Calculated properties

compound, symmetry, case, functional, remark, result, experimental value
Ca2LaRuO6, "Pc, no. 7", -, AM05, not the ground state, largest spin moment on one atom 1.868 μB, -
beta-plumbic oxide, -, "lead-site rhodium (Rh_{Pb}), 1 of 8 replaced", DFT (r2SCAN), -, largest spin moment on one atom 0.624 μB, -
CmPd3, "Pm-3m, no. 221", -, DFT-PBEsol, -, largest spin moment on one atom 6.611 μB, -
triclinic cupric tungstate, "P-1, no. 2", -, GAM, not the ground state, largest spin moment on one atom 0.573 μB, "ordered moment = 0.67 μB (triclinic cuproscheelite, for Cu)"
K2TiSnO6, P4mm, "Mn substituting for Ti, 1 in 4", DFT (LDA), -, largest spin moment on one atom 0.000 μB, -
nickel tungsten oxide, "P2/c, no. 13", "(110) facet, film thickness 7.1 Å", DFT (r2SCAN), not the ground state, largest spin moment on one atom 1.652 μB, -
CaLaFe2O6, "Pmn2_1, no. 31", -, HISS, -, largest spin moment on one atom 4.004 μB, -
Bi4V2O11, "P-1, no. 2", "vanadium-site tungsten (W_{V}), 1 of 4 replaced", DFT (r2SCAN), "doubtful: differences from other cells or methods may come from unequal k-meshes, smearings or other settings", largest spin moment on one atom 0.686 μB, -
CoMnO3, "R-3, no. 148", -, r2SCAN+rVV10, -, largest spin moment on one atom 2.589 μB, -
V2Ti2O7, P-1, "(010) surface, 15.0 Å film", SCAN+rVV10, -, largest spin moment on one atom 1.870 μB, -
LiEuPSe4, "Ama2, no. 40", -, HISS, -, largest spin moment on one atom 6.963 μB, -
FeAlO4, I41md, -, hybrid DFT (HSE06), not the ground state, largest spin moment on one atom 2.587 μB, -
Ta2NbVN4, P-6m2, "Mn substituting for V, 1 in 4", BEEF-vdW, -, largest spin moment on one atom 3.016 μB, -
SrRhF6, "R-3m, no. 166", -, hybrid DFT (HSE06), -, largest spin moment on one atom 0.779 μB, -
CrMn2AuN, "P2, no. 3", -, HISS, -, largest spin moment on one atom 3.735 μB, -
Ag2MnCr2S6, C2/m, "(010) surface, 10.2 Å film", HISS, -, largest spin moment on one atom 3.678 μB, -
MnGeCl4, C2/m, -, rev-vdW-DF2, -, largest spin moment on one atom 4.405 μB, -
La3MoO6, R-3, "neutral Cu interstitial, 40-atom cell", DFT-PBEsol, not the ground state, largest spin moment on one atom 1.548 μB, -
TmSeO3Cl, "Pnma, no. 62", "(010) facet, film thickness 6.9 Å", DFT-PBEsol, -, largest spin moment on one atom 1.793 μB, -
BaTaRhO6, "P312, no. 149", "(11-20) facet, film thickness 5.3 Å", DFT-PBEsol, -, largest spin moment on one atom 0.000 μB, -
PbMn2Br6, -, sheet, DFT (LDA), -, largest spin moment on one atom 4.782 μB, -
ordered inverse spinel dizinc titanate, -, "titanium-site molybdenum (Mo_{Ti}), 1 of 4 replaced", DFT-PBEsol, doubtful: two programs disagree under PBEsol, largest spin moment on one atom 1.374 μB, -
L12 MnPd3, -, "(111) facet, film thickness 4.4 Å", PBEsol+SOC, -, "largest spin moment on one atom 3.998 μB; largest orbital moment on one atom, in size 0.015 μB", -
TiP, I41md, -, hybrid DFT (HSE06), -, largest spin moment on one atom 0.663 μB, -
ZnMn2SnO6, R3, -, DFT (r2SCAN), -, largest spin moment on one atom 4.075 μB, -
monoclinic aluminum orthoniobate, -, "niobium-site iridium (Ir_{Nb}), 16.7% Ir substitution", hybrid DFT (HSE06), "doubtful: differences from other cells or methods may come from unequal k-meshes, smearings or other settings", largest spin moment on one atom 0.836 μB, -
samarium oxide fluoride, "Pnma, no. 62", "(001) facet, film thickness 6.8 Å", DFT (r2SCAN), doubtful: the cell isn't fully relaxed, largest spin moment on one atom 4.915 μB, -
UNi4In, F-43m, "Cd substituting for In, 1 in 4", LDA+SOC, -, largest spin moment on one atom 0.031 μB, -
VTeI, "P2_1/m, no. 11", -, rev-vdW-DF2, -, largest spin moment on one atom 1.974 μB, -
magnesium dioxide, "Pa-3, no. 205", "magnesium-site arsenic (As_{Mg}), 1 of 16 replaced", DFT (LDA), doubtful: the cell's symmetry or starting geometry may have kept it from a lower structure, largest spin moment on one atom 0.109 μB, -
CrTi2ZrN4, "P4/mmm, no. 123", -, hybrid DFT (HSE06), -, largest spin moment on one atom 2.651 μB, -
BaCrSeO6, "C2, no. 5", -, mBJ, -, largest spin moment on one atom 1.713 μB, -